At the r2SCAN+U level, Mg2As2O7 (magnesium pyroarsenate) in #5 shows a density of 3.97 g/cm³. In the lab, Mg2As2O7 (thortveitite type, C2/m) shows a density of 3.982 g/cm³ (directly measured density).
At the DD-r2SCANH with spin-orbit coupling level, Ba3GaN3 in #176 shows a calculated band gap of 1.37 eV.
According to r2SCAN, La2HgO2S2 in P42/nmc has a volume of 20.7 Å³ per atom.
According to r2SCANh, CuGa5Se8 in #111 has a calculated least direct gap of 1.56 eV, a calculated band gap with spin-orbit coupling of 1.43 eV, a density of 5.20 g/cm³ and an energy above competing phases of 3 meV/atom.
At the r2SCAN+rVV10 level, KPb15Se16 in #229 shows a net magnetic moment of 0.00 μB per atom.
At the r2SCAN level, Y2Au2In in P4/mbm shows a volume of 23.4 Å³ per atom.
At the r2SCAN level, interstitial helium in SrO3 in #41 shows a change of the cell's net moment with one He atom added of 0.00 μB.
At the r2SCAN+rVV10 level, the (110) surface of La2Te in #139 shows a surface energy of 0.95 J/m².
According to r2SCAN, the (010) surface of TlO(OH) in #31 has a surface energy of 0.66 J/m².
According to r2SCAN, interstitial O in ZrTi3Ge2 in I4mm has a change of the cell's net moment with one O atom added of 3.03 μB.
According to RPBE, the (191) surface of Nb5Ga13 in #65 has an adsorption energy of H by RPBE of -0.49 eV, an adsorption energy of N by RPBE of -1.07 eV and an adsorption energy of H less that of N by RPBE of 0.588 eV.
According to HSE06, La2ZnNiO6 in P21/c has a volume of 11.5 Å³ per atom.
At the r2SCAN level, scheelite-type HfSiO4 in I41/a shows an elongation of the equilibrium shape of 1, a flatness of the equilibrium shape of 1.32, a share of the equilibrium shape on its main form of face of 20 %, a mean surface energy of the equilibrium shape of 1.549 J/m², a formation energy of a 5 nm particle of -3.279 eV per atom and a sphericity of the equilibrium shape of 0.95.
At the r2SCAN level, a neutral Se vacancy in Rb2PdSe2 in Immm (Se-rich) shows a formation energy of 2.77 eV.
At the r2SCAN level, the (103) surface of YAg2 in #139 shows a surface energy of 1.29 J/m².
According to r2SCAN+rVV10, the (0001) surface of Ge2As2Se5 in #164 has a semilocal electron affinity of 4.27 eV and a semilocal ionisation energy of 4.72 eV.
At the r2SCAN level, SmMgPd in #189 shows a volume of 22.3 Å³ per atom.
At the derived from a search for surface states (r2SCAN) level, Cu2Cd3P10 in R3m (remark: a learned potential puts a cut that couldn't be used 0.06 J/m² lower) shows a share of the crystal's semilocal gap that the face keeps of 68 %.
At the r2SCAN+rVV10 level, the (010) surface of In5As3Se3 in #8 shows a surface energy of 0.63 J/m².
According to LDA, FeB-type titanium monosilicide in #62 has a density of 4.46 g/cm³, an energy above competing phases of -38 meV/atom and a states at Fermi level of 0.26 per eV per atom. As measured, it has a density of 4.34 g/cm³ (FeB type).
At the HSE06+D3 level, Na2TiBr6 in #148 shows a formation energy of -1.47 eV per atom.
At the r2SCAN level, tetragonal SrTiO3 in I4/mcm shows a volume of 11.9 Å³ per atom. Measurements on it find a volume of 11.84 Å³/atom (diffraction).
According to r2SCAN, Ra4Ti3O10 in #42 has a density of 7.84 g/cm³, an energy above competing phases of 20 meV/atom and a cohesive energy of 6.06 eV/atom.
According to r2SCAN+rVV10, K2SnTe5 in #140 has a density of 5.03 g/cm³, an energy above competing phases of -20 meV/atom and a cohesive energy of 2.88 eV/atom. As measured, it has a density of 5.02 g/cm³ (tetragonal, X-ray density).
According to r2SCAN, Sc4ZrN5 in #12 has a bulk modulus of 223 GPa.
At the r2SCAN+rVV10 level, Y6BiSe4 in #63 shows a net magnetic moment of 0.00 μB per atom.
According to r2SCAN, Bi6PuO12 in #148 has a density of 9.16 g/cm³, an energy above competing phases of 29 meV/atom and a cohesive energy of 4.26 eV/atom.
According to r2SCAN, Th2Rh6H in #225 has a volume of 15.6 Å³ per atom.
At the r2SCAN+rVV10 level, Bi2GeSe4 in #160 shows a density of 7.01 g/cm³, an energy above competing phases of 47 meV/atom and a cohesive energy of 3.19 eV/atom.
According to r2SCAN, the (110) surface of LaRu2B2 in #70 has a surface energy of 1.80 J/m².
According to r2SCAN, V2Rh5Si in #55 has a bulk modulus of 251 GPa.
According to r2SCAN+rVV10, BaGe2O5 (barium digermanate) in #64 has an elongation of the equilibrium shape of 1.136, a flatness of the equilibrium shape of 1.85, a share of the equilibrium shape on its main form of face of 46 %, a mean surface energy of the equilibrium shape of 0.88 J/m², a formation energy of a 5 nm particle of -2.223 eV per atom and a sphericity of the equilibrium shape of 0.84.